Computed values

Calculations on double perovskite MgBa₂TeO₆ with DFT-r2SCAN (remark: without LO-TO splitting) yield a highest Γ-point phonon frequency of 718 cm⁻¹. When it is measured, the highest zone-centre phonon is 724 cm⁻¹ (powder, Raman).
With HSE03, we obtain for SrPbTi2O6 [P4mm] (at 7.5 GPa) a computed direct band gap of 2.847 eV.
With PET-OMat-S (machine-learned potential), we obtain for SnGe4Te5 [I4/mmm] (at 6 GPa) an average volume per atom of 25.4 Å³ per atom.
With HSE06+D3(BJ)-ATM, we obtain for MgScGaSnN₄ [No. 6] (+2.4% biaxial strain in the (100) plane) a computed band gap of 2.31 eV.